Calculated properties

anti-CdI2-type dititanium monoxide, +3% shear, axes [112̄0] and [11̄00] / PET-OMat-S (machine-learned potential) / lowest optical phonon frequency at Γ (imaginary shown as negative): 144.6 cm^-1
Ca₂HgSi (Fm3̄m, cubic) / r²SCAN-L / formation enthalpy: -0.47 eV atom⁻¹
SrRuP (P4/nmm), -2.4% biaxial strain in the (001) plane / GGA-PBEsol / electronic density of states near the Fermi level (within about 0.2 eV): 0.561 states/eV per atom / strain energy: 14.70 meV atom⁻¹ / average in-plane stress (σxx + σyy)/2 (tensile > 0): -4.306 GPa
VCrB₂ (Amm2, orthorhombic), at 10 GPa / PET-MAD-S 1.6 (machine-learned potential) / cell volume per atom: 8.3 A^3/atom
alpha-magnesium dichloride, +3.6% shear, axes [11̄00] and [112̄0] / SOGGA11-X / calculated band gap: 8.88 eV; vs observed: unstrained MgCl2 (R-3m): band gap 9.2 eV
LaAgOSe (P4/nmm, tetragonal) / vdW-DF2 / cell volume per atom: 22.2 A^3/atom
GaSbO4 (P21/c) / LDA (remark: doubtful: it includes the strain energy of another functional's geometry) / formation enthalpy: -1.97 eV atom⁻¹
La₂Zn₂AsSbO₂ (P4mm, tetragonal) / LDA (remark: doubtful: it includes the strain energy of another functional's geometry) / formation enthalpy: -1.95 eV atom⁻¹
BaHgBiH (P4/nmm) / r²SCAN (remark: without LO-TO splitting) / top zone-centre optical mode: 655 cm^-1
Ru₂NiAl₃ (P4/mmm, tetragonal) / GGA-PBEsol / intrinsic resistivity at 300 K: 11.2 μΩ·cm
LaLuCu₂O₂S₂ (P4mm, tetragonal) / GGA-PBEsol / harmonic mean of the directional hole effective masses: 0.727 m_e / Hill-averaged shear modulus GH: 31.58 GPa / VRH-averaged elastic modulus E: 85.63 GPa / C11: 198.5 GPa / C12: 55.59 GPa
L12 TiAl3 (Pm-3m), +1% biaxial strain in the (001) plane / HSE / cell volume per atom: 15.7 A^3/atom
CdI2-type vanadium(IV) telluride / PBEsol+SOC / magnetic moment: 0.37 μ_B/atom
Fe₂Al₃ (I4/mmm, tetragonal) / LDA+SOC / magnetic moment: 0.00 μ_B/atom
VMo₂CrO₆ (R3, rhombohedral), at 6 GPa / r²SCAN / lattice constant a: 4.601 Å / cell parameter along the c axis: 15.66 Å / mass density: 6.783 g cm⁻³ / mean nearest-neighbour (NN) spacing: 1.967 Å / shortest Cr nearest-neighbour distance: 1.954 Å / d_max from Cr to its first coordination shell: 2.032 Å
Se₅S₃ (P1, triclinic), at 2 GPa / HSE06+D3 / calculated minimum direct band gap: 2.465 eV
HgInPTe (R3m, rhombohedral), (101̄0) biaxial strain, ε = +3% / HSE12s / strain energy: 16.00 meV atom⁻¹ / average in-plane stress (σxx + σyy)/2 (tensile > 0): 2.793 GPa
RuO2 (P42/mnm) / LDA / cell volume per atom: 10.1 A^3/atom; vs observed: volume 10.45 Å³/atom (diffraction)
Al₂SeS (Cm, monoclinic) / LMBJ (remark: doubtful) / me*: 0.80 m_e
Al5As4Sb (I-4m2) / optB88-vdW (remark: doubtful) / me*: 0.36 m_e
TaVSn (Imma, orthorhombic) / MACE-MPA-0 (machine-learned potential) / lowest optical phonon frequency at Γ (imaginary shown as negative): -54.69 cm^-1
CsO₂Cl (C2/c, monoclinic) / GAM / direction-averaged optical dielectric constant: 2.324 / polarization-averaged long-wavelength refractive index: 1.524
Zr4Zn3In (P4/mmm) / GGA-PBEsol / mass density: 7.516 g cm⁻³ / mean nearest-neighbour (NN) spacing: 2.908 Å / lattice constant a: 4.341 Å / cell parameter along the c axis: 7.922 Å / mean Zn-site bond distance (CN = 12): 2.969 Å
Sc₂InAlN₄ (Cmmm, orthorhombic), (100) biaxial strain, ε = -1% / r²SCAN / cell volume per atom: 10.8 A^3/atom